Calculated properties

Calculations on In₂Sn (P6₃/mmc) with r2SCAN+SOC yield a volume of 26.9 Å³/atom. Calculations on TaAu (P4/nmm) with PBEsol (remark: doubtful) yield a mean Fermi velocity of 5.158 10⁵ m/s. Calculations on BaMnPF (P4/nmm) with HSE06 (remark: without LO-TO splitting) yield a highest zone-center phonon of 309 cm-1. With r²SCAN, we obtain for CsRbPbBrI₃ (Imm2) a density of 4.167 g/cm³, a mean distance to the nearest neighbour of 3.274 Å, a lattice constant a of 5.911 Å, a lattice constant b of 6.251 Å, a lattice constant c of 19.12 Å and a mean distance from Cs to its 9 nearest neighbours of 4.150 Å. Calculations on ordered InGa₀.₅Al₀.₅Sb₀.₅As₂.₅ (Cm) (+1.5% [001] uniaxial strain) with PBEsol yield a volume of 26.5 Å³/atom. With r2SCAN+D3(BJ)-ATM, we obtain for InPOTeSe₂ (P1) a hole mass (harmonic mean over directions) of 0.961 m_e. Calculations on InGaAl4N2As4 (Cm) with PET-OMat-S (machine-learned potential) yield a bulk modulus of 75 GPa. Calculations on MgCuPd2 (P4/mmm) with PET-OMat-S (machine-learned potential) yield an elastic constant C44 of 80.33 GPa, a Poisson's ratio (Hill average) of 0.355, a longitudinal speed of sound in a polycrystal of 4.459 km/s, a transverse speed of sound in a polycrystal of 2.114 km/s and an elastic Debye temperature of 289.6 K. With LDA, we obtain for ordered In₀.₁₂₅Ga₀.₃₇₅Al₀.₅Sb (R3m) (remark: doubtful: the gap is so narrow that the bands may be inverted) an electron effective mass of 0.04 m_e. Calculations on BeCd3S2Se2 (R3m) (+1% biaxial strain in the (10-10) plane) with r²SCAN yield a volume of 24.3 Å³/atom. With PBEsol, we obtain for VW₂MoSi₈ (P4/mmm) a density of states within about 0.4 eV of the Fermi level of 0.230 states/eV per atom, a shear modulus (Hill average) of 181.9 GPa, a Young's modulus (Hill average) of 426.6 GPa, an elastic constant C11 of 376.1 GPa, an elastic constant C12 of 151.4 GPa and an elastic constant C13 of 97.16 GPa. With LDA, we obtain for Ga₂AlAsSb₂ (P3m1) a volume of 26.2 Å³/atom. With PET-OMAD-S (machine-learned potential), we obtain for Ta₂O₅ (C2/m) (remark: without LO-TO splitting) a highest zone-center phonon of 982 cm-1. Calculations on AlB2-type ScB₂ (P6/mmm) (+3% [0001] uniaxial strain) with HSE06 (remark: without LO-TO splitting) yield a highest zone-center phonon of 823 cm-1. With LDA, we obtain for SnGeSi (Imm2) (remark: without LO-TO splitting) a highest zone-center phonon of 432 cm-1. Calculations on Rh (P6₃/mmc) ((0001) in-plane biaxial strain of +2%) with r²SCAN yield a density of states within about 0.2 eV of the Fermi level of 1.530 states/eV per atom, a mean Fermi velocity of 3.996 10⁵ m/s, a Drude plasma energy (mean over directions) of 7.868 eV, a Drude plasma energy (in the basal plane) of 7.823 eV, a Drude plasma energy (along c) of 7.957 eV and a resistivity times mean free path, ρλ (mean over directions) of 4.093 10⁻¹⁶ Ω m². Experimentally, Rh (Fm-3m) has a product of resistivity and mean free path of 4.5 10⁻¹⁶ Ω m² (film, by Fuchs' model, Fuchs-Sondheimer fit of resistivity against thickness). Experimentally, unstrained Rh (Fm-3m) has a plasma energy of 4.16 eV (from infrared Drude fit, optical) and a plasma energy of 5.19 eV (from infrared Drude fit, optical). Calculations on SnZr₃CGe₃ (P3m1) with PBEsol (remark: without LO-TO splitting) yield a highest zone-center phonon of 661 cm-1. Calculations on CuAu-I Ga₀.₅Al₀.₅As ((100) in-plane biaxial strain of -0.75%) with PBEsol yield an energy relative to the unstrained cell of 1.219 meV/atom and a mean in-plane stress, positive in tension of -1.129 GPa. Calculations on KPbIrH₆ (P3m1) with r²SCAN yield a hole mass (harmonic mean over directions) of 2.153 m_e. With PBEsol, we obtain for In₂CN₂O₂ (P6₃/mmc) a static dielectric constant of 19.9. Calculations on ordered AgBTe₀.₅SSe₀.₅ (C2) with PET-OMat-S (machine-learned potential) yield a volume of 18.7 Å³/atom. Calculations on BaLaCoO₄ (I4mm) with optB88-vdW yield a magnetic moment of 0.35 μB/atom. Calculations on ordered Ge₀.₂₅Sn₀.₇₅O₂ (C2/m) (lattice parameters set to HfSn₃O₈ values) with LDA yield a theoretical smallest direct gap of 0.392 eV. Calculations on TaNb₅Cd₃Ag (Amm2) with PBEsol yield a density of states within about 0.4 eV of the Fermi level of 0.641 states/eV per atom, a shear modulus (Hill average) of 52.54 GPa, a Young's modulus (Hill average) of 139.1 GPa, a highest zone-centre vibration of the computed cell of 228.8 cm⁻¹, an energy of mixing from Ta6Cd3Ag and Nb6Cd3Ag in the Amm2 structure of -2.062 meV/atom and a Poisson's ratio (Hill average) of 0.324. With r2SCAN+D3(BJ), we obtain for CaMgSi₂Al (I4̄m2) (remark: doubtful: it includes the strain energy of another functional's geometry) a formation energy of -0.31 eV/atom. With HSE06, we obtain for Zn₇Se₄S₂Te (Cm) ([001], [010] shear strain component = +3.6%) a theoretical band gap of 1.85 eV. Calculations on ordered InSb₀.₅As₀.₅ (I4̄2d) with LDA yield a volume of 30.0 Å³/atom. With r²SCAN, we obtain for ordered Mg₀.₄Cd₀.₆Te (I4̄m2) (remark: without LO-TO splitting) a highest zone-center phonon of 279 cm-1. Calculations on CsAgAsCl6 (C2) (+0.5% uniaxial strain along [001]) with r2SCAN+SOC yield a volume of 33.9 Å³/atom. Calculations on Cs2Hg3Hf2S8 (P-1) with HSE12s yield an electron effective mass of 0.51 m_e. Calculations on Ba₃Ga₂O₆ (I4/mmm) with HSE06 yield a volume of 15.4 Å³/atom. With PBEsol, we obtain for Na₄H₄TeSSe₂ (Cm) a hole mass (harmonic mean over directions) of 1.087 m_e.